DFT results

Formula  Space group  Case  Theory  Remark  Result  measured
bcc Fe  -  (001) surface plane, 8.5 Å film  PBEsol  -  calculated band gap 0.0 eV  bulk Fe (Im-3m): band gap 0 eV (a metal, no gap)
Heusler LiAg2In  -  Mg atom occupying an Ag lattice site, 1 in 16  PET-MAD-S 1.6 (machine-learned potential)  -  substitution energy -0.1 eV  -
B2NP  P3m1  (11-20) surface, 10.1 Å film  PBEsol  -  surface energy 0.0 J/m²  -
ordered Mg0.25Cd0.25Zn0.5O  Amm2  -  r²SCAN  -  hole mass (harmonic mean over directions) 0.663 m_e; shear modulus (Hill average) 28.59 GPa; Young's modulus (Hill average) 79.35 GPa; highest zone-centre vibration of the computed cell 590.1 cm⁻¹; energy of mixing from MgZnO2 and CdZnO2 in the Cmmm structure 17.30 meV/atom; Poisson's ratio (Hill average) 0.388  -
intermetallic Mn2Co3Ni3  P-4m2  Cu atom occupying a Ni lattice site (next to 4 Co, 4 Mn and 4 Ni), 16.7% Cu  PBE  -  density of states within about 0.4 eV of the Fermi level 1.289 states/eV per atom; spin polarisation near the Fermi level -1.02 %; net spin moment of the cell 21.37 μB; largest spin moment on one atom 3.074 μB  -
antifluorite Rb2Te  Fm-3m  neutral Te vacancy, 24-atom cell  B3LYP  -  calculated widest gap near the Fermi level 1.547 eV; calculated gap between filled and empty levels 1.370 eV  undoped Rb2Te (phase not stated): band gap 3.3 eV
CdInAlO4  R3m  (11-20) surface, 6.7 Å film  PBEsol  doubtful: it includes the strain energy of another functional's geometry  surface energy 1.1 J/m²  -
molybdenum thallium telluride (Mo3TlTe3)  P63/m  -  SevenNet-l3i5 (machine-learned potential)  -  volume 27 Å³ per atom  volume 25.20 Å³/atom (diffraction)
chalcopyrite ZnGeP2  I-42d  -  PBEsol  -  lattice constant a 5.432 Å; lattice constant c 10.69 Å  a = 5.465, c = 10.708 Å (chalcopyrite, single crystal)
titanium manganese palladium antimonide (TiMnPd2Sb2)  R3m  neutral Pd-on-Ti antisite, 24-atom cell  LDA  -  mean outward shift of the defect site's first shell of neighbours 0.131 Å; largest shift of a host atom 0.137 Å  -
Ti4AlGeC2  P-6m2  under -1.2% of biaxial strain in the (0001) plane (on the ordered crystal's own axes)  LDA  -  density of states within about 0.4 eV of the Fermi level 0.412 states/eV per atom  -
CoP  Pnma  (100) surface, 5.0 Å film  vdW-DF2  -  work function 5.1 eV  -
ordered In0.5Ga0.5S  R3m  2D sheet, 1 layer  PBE+D3  doubtful  electron affinity 4.3 eV  -
Sn2GeSi  R3m  (11-20) surface, 4.3 Å film, hydrogen-capped  HSE06  -  electron affinity 2.9 eV  -
intermetallic FePt2Ni  Pmmm  (110) surface plane, 4.3 Å film  PBEsol  -  work function 5.3 eV  -
nickel iridium silicide (NiIrSi2)  Pmn21  (100) surface plane, 6.9 Å film  MACE-MPA-0 (machine-learned potential)  -  surface energy 1.9 J/m²  -